Computed values

| Crystal | Symmetry | Case | Theory | Theoretical direct band gap [eV] | measured |
|---|---|---|---|---|---|
| SnSi3Ge4 | Amm2 | +1.2% uniaxial strain along [010] | HSE | 0.629 | - |
| rhombohedral ordered Mg$_{0.5}$Zn$_{0.5}$O | R$\bar{3}$m, rhombohedral | +1% (0001) biaxial strain | GGA-PBEsol | 2.834 | Mg0.5Zn0.5O (alloy, P63mc): band gap 4.5 eV (film) |